DFT results

We ran MACE-MPA-0 (machine-learned potential) on Si5Ge3 (space group P1) and found that its average volume per atom is 19.4 Å³/atom.
We ran DD-r2SCANH+SOC on LaHfBiO₆ (space group P312) and found that its calculated Eg (direct) is 4.659 eV.
When In2GaAlP4 (space group Cm) (-1.2% biaxial strain in the (100) plane) is calculated with GGA-PBEsol (remark: without LO-TO splitting), the top zone-centre optical mode is 425 cm-1.
We ran HSE on Sc₂SbTe (space group P4/mmm) (remark: doubtful: it includes the strain energy of another functional's geometry) and found that its ΔEf is -1.23 eV/atom.
We ran r²SCAN on dihafnium nitride (space group I4₁/amd) (same cell size and shape as Ti₂N) and found that its mean nearest-neighbour (NN) spacing is 2.066 Å and its average Hf-site bond length (3 nearest neighbors) is 2.089 Å.
When Mn₂FePt₉ (space group P3̄m1) is calculated with GGA-PBEsol, the lowest optical-branch frequency at the BZ center (negative for an imaginary mode) is 76.24 cm-1.
When CuSnO₂ (space group P6₃/mmc) is calculated with r²SCAN, the average volume per atom is 12.8 Å³/atom.
When α-Ti (space group P63/mmc) (+1.5% biaxial strain in the (10-10) plane) is calculated with WC, the density of states within about 0.2 eV of the Fermi energy is 1.169 states/eV per atom, the mean Fermi speed is 2.667 10⁵ m/s, the ħω_p (directional average) is 3.872 eV, the direction-averaged ρλ is 11.30 10⁻¹⁶ Ω m², the E_strained − E_unstrained is 4.056 meV per atom and the direction-averaged in-plane stress σip (positive for tension) is 2.542 GPa. Measurements on unstrained Ti (P63/mmc) find a plasma energy of 2.52 eV (Drude fit by eye to infrared optical constants).